r2SCAN run on ordered InSe0.25S0.75 (space group Pm-3m) finished: volume per atom = 23.2 Å³ per atom
PBEsol run on NiCo2Si6 (space group Immm), (100) surface, 7.5 Å film finished: E_surf = 1.88 J/m^2
rigid-ion Morse (force field) run on SnGeSi4O12 (space group C2) finished: elastic-constant Debye temperature T_D = 353.1 K
r2SCAN run on Cu2ScN2Cl (space group P-6m2) finished: average DOS within approximately ±0.4 eV of the Fermi level = 0.781 states/eV per atom
r2SCAN+D4 run on LiO4I (space group I41/a), nanosheet, 2-layer slab finished: CBM depth below vacuum = 6.26 eV
vdW-DF-C09 run on NbTiCN(11-20) (space group R3m), t_film = 7.7 Å (remark: doubtful) finished: average DOS within approximately ±0.2 eV of the Fermi level = 0.448 states/eV per atom
PBEsol run on Ag3CsS2 (space group C2/m), Cl-on-S substitution (site 1 of 2), 8.33% Cl-doped finished: theoretical maximum bandgap in the neighbourhood of the Fermi energy = 0.210 eV, theoretical E_LUMO − E_HOMO = 0.000 eV
LDA run on NbSe2 (space group P63/mmc), nanosheet, 2-layer slab finished: workfunction = 5.82 eV [observed: NbSe2 (P63/mmc): work function 5.9 eV]
PBE+D3(BJ) run on HfTiS2Se2 (space group P-3m1) (remark: doubtful) finished: average DOS within approximately ±0.4 eV of the Fermi level = 0.247 states/eV per atom
PBEsol run on Al6NiCo2Ru3(10-10) (space group P-3m1), t_film = 3.6 Å finished: E_surf = 2.78 J/m^2
PET-MAD-S 1.6 (machine-learned potential) run on Sn2Si9Ge (space group Fmm2) finished: polycrystalline P-wave velocity = 6.014 km s⁻¹, aggregate shear-wave velocity V_S = 3.312 km s⁻¹, elastic-constant Debye temperature T_D = 382.2 K
EAM (force field) run on TiMoFe2 (space group P4/mmm) finished: G_Hill = 75.59 GPa, VRH Young's modulus = 196.9 GPa, elastic constant C11 = 240.7 GPa, elastic constant C12 = 134.9 GPa, elastic constant C13 = 130.7 GPa, elastic constant C33 = 222.3 GPa
PBE run on ordered Cd0.5Hg0.5S (space group R3m) (remark: doubtful: the gap is so narrow that the bands may be crossed or inverted) finished: theoretical VBM–CBM gap = 0.13 eV
PBE run on VReB4 (space group P-6m2), neutral B vacancy (site 1 of 2), 24-atom cell, from the pure elements (remark: doubtful: it includes the strain energy of another functional's geometry) finished: energy of formation = 3.17 eV
PBE run on MgLi7 (space group P-6m2) finished: average DOS within approximately ±0.4 eV of the Fermi level = 0.451 states/eV per atom
PBE run on α-quartz SiO2 (space group P3121), (0001) surface, 7.3 Å film finished: CBM depth below vacuum = 4.52 eV [observed: SiO2 (amorphous): electron affinity 0.9 eV (300 K, approximate)]
LDA run on Ti3Si3N8 (space group P-6), Ga-on-Ti substitution, 1 of 6 replaced (remark: doubtful: it includes the strain energy of another functional's geometry) finished: energy of substitution = 3.82 eV
WC run on B2 AlRu(110), t_film = 4.2 Å (remark: doubtful: it includes the strain energy of another functional's geometry) finished: E_surf = 2.64 J/m^2
PBEsol run on akimotoite (MgSiO3) (space group R-3), Li-on-Mg substitution, 1 of 8 replaced finished: total magnetization of the cell = 0.999 μ_B, max. atomic spin moment m_s = 0.076 μ_B
PBEsol+D3(BJ) run on RbNaLi2O2 (space group Pmn21) (remark: doubtful: it includes the strain energy of another functional's geometry) finished: formation energy from the elements = -1.47 eV per atom
r2SCAN run on Cr (space group Im-3m), (001) surface, 12.7 Å film (remark: doubtful) finished: average DOS within approximately ±0.2 eV of the Fermi level = 0.305 states/eV per atom, DOS spin polarization near E_F = 32.12 %, max. atomic spin moment m_s = 3.055 μ_B
GFN1-xTB (tight binding) run on GeSi4C (space group P3m1) finished: average DOS within approximately ±0.4 eV of the Fermi level = 0.094 states/eV per atom
r2SCAN run on wurtzite BeTe, As-on-Te substitution, 1 of 18 replaced finished: energy of substitution = 1.28 eV
PBEsol run on ordered In0.5Ga0.5As0.5Sb0.5(11-20) (space group P3m1), t_film = 6.4 Å finished: CBM depth below vacuum = 4.49 eV
LDA run on FeLiSSe (space group P3m1) finished: volume per atom = 17.1 Å³ per atom
PET-OMat-S (machine-learned potential) run on ordered InSb0.25As0.75 (space group P-43m) finished: bulk modulus K = 45 GPa
PBE run on SnHfO4(100) (space group Cmmm), t_film = 13.4 Å finished: theoretical min. direct gap = 1.630 eV
PBEsol run on SnZr2Hf3 (space group Pmm2), Y-on-Zr substitution (site 3 of 3), 1 of 8 replaced finished: average DOS within approximately ±0.4 eV of the Fermi level = 0.958 states/eV per atom
LDA run on CrSi (space group P213), (001) surface, 11.4 Å film (remark: doubtful) finished: workfunction = 4.50 eV [observed: CrSi (P213): work function 3.47 eV (298 K)]
MACE-MPA-0 (machine-learned potential) run on ordered FeSe0.5Te0.5 (space group Pmmn) finished: lowest optical phonon frequency at Γ (imaginary shown as negative) = -49.68 1/cm
r2SCAN run on Zn2Cd3MgO6 (space group P3m1), Cu-on-Zn substitution (site 2 of 2), 25% Cu-doped finished: unit-cell edge length a = 3.438 Å, c = 16.43 Å, average nearest-neighbor distance at the 4-coordinate dopant site = 1.981 Å, volume change per atom = -0.437 %
PBEsol+D3(BJ) run on Si3SnC2 (space group P321) finished: alloy formation enthalpy from the P-6m2 parent compounds SiSn and SiC = 163.1 meV atom⁻¹